Simulation summary

crystal & symmetry & theory & remark & result & measured \\
\hline
Cu$_{2}$Ba$_{2}$O$_{3}$ & C2/m, No. 12 & r²SCANh & without LO-TO splitting & ω$_{max}$(Γ) 771 cm-1 & - \\
BiMnGaO5 & Pbam & r²SCAN+U & without scattering by spins & lattice thermal conductivity along the a axis at room temperature from the Boltzmann transport equation with r2SCAN+U 4.05 W/mK; lattice thermal conductivity along the b axis at room temperature (BTE, r2SCAN+U) 3.86 W/mK; κ$_{L}$ along c at room temperature (r2SCAN+U, phonon BTE) 4.56 W/mK; phonon thermal conductivity κ$_{ph}$ in the direction where it is highest, from the Boltzmann equation with r2SCAN+U at room temperature 4.56 W/mK; κ$_{l}$,avg (300 K, isotopically pure, BTE, r²SCAN+U) 4.19 W/mK & - \\
MoTi$_{2}$Ge$_{2}$ & P4/mbm, No. 127 & DFT (PBEsol) & - & net magnetic moment μ 0.00 μB/atom & - \\
NiRaO$_{2}$ & Cmcm, No. 63 & r²SCAN+U & - & cell volume per atom 16.7 Å³ per atom & - \\
Ca2V2O7 & P-1 & HSE06 hybrid DFT & - & calculated energy band gap 4.55 eV & band gap 2.67 eV (powder, UV-visible absorption edge) \\
Zr5O2N & C2/c & r2SCAN meta-GGA & - & shear modulus of elasticity 110 GPa; Young's modulus E 275 GPa & - \\
NiFe$_{3}$ & P6$_{3}$/mmc, No. 194 & G0W0@PBEsol & - & PBEsol+G0W0 quasiparticle lifetime of electrons 2 eV above the Fermi level 2.1 fs; PBEsol+G₀W₀ inelastic mean free path (IMFP) of 2 eV electrons 0.6 nm; PBEsol+G₀W₀ inelastic mean free path (IMFP) of 5 eV electrons 0.9 nm; hole lifetime at 2 eV (G0W0 on PBEsol) 2.4 fs; hole IMFP at 2 eV from PBEsol-based G0W0 0.4 nm; IMFP of majority-spin electrons relative to minority-spin electrons at 2 eV (single-shot GW, PBEsol orbitals) 33.0 & - \\
OsRb$_{2}$O$_{2}$F$_{4}$ & C2/m, No. 12 & rev-vdW-DF2 & - & mass per unit volume 5.26 g cm⁻³; energy relative to competing phases -26 meV atom⁻¹ & - \\
NiScBC & P4/nmm, No. 129 & r2SCAN meta-GGA & - & shear modulus of elasticity 107 GPa; Young's modulus E 270 GPa & - \\
HgCu$_{4}$Sc & F-43m, No. 216 & r2SCAN meta-GGA & - & B$_{0}$ 132 GPa & - \\
CuLuSrSe$_{3}$ & Cmcm, No. 63 & an optimally tuned hybrid (PBE-based, with a spin-orbit correction) & - & calculated band gap indirectness (E$_{dir}$ − E$_{g}$) from the optimally tuned hybrid 0.29 eV & - \\
MgHfO3 & R3c & r2SCAN meta-GGA & - & κ$_{ph}$,a (600 K, r2SCAN BTE) 5.16 W/mK; lattice thermal conductivity along the b axis at 600 K (BTE, r2SCAN) 5.16 W/mK; lattice thermal conductivity along the c axis at 600 K (BTE, r2SCAN) 5.98 W/mK; Λ at κ$_{cum}$/κ$_{L}$ = 0.5 (r2SCAN phonon BTE, 600 K) 29.5 nm; directionally averaged lattice thermal conductivity κ$_{l}$ at 600 K for a monoisotopic composition (Peierls–Boltzmann equation, r2SCAN) 5.45 W/mK; r2SCAN BTE 4ph share of heat-carrying phonon scattering at T = 600 K 7.9 % & - \\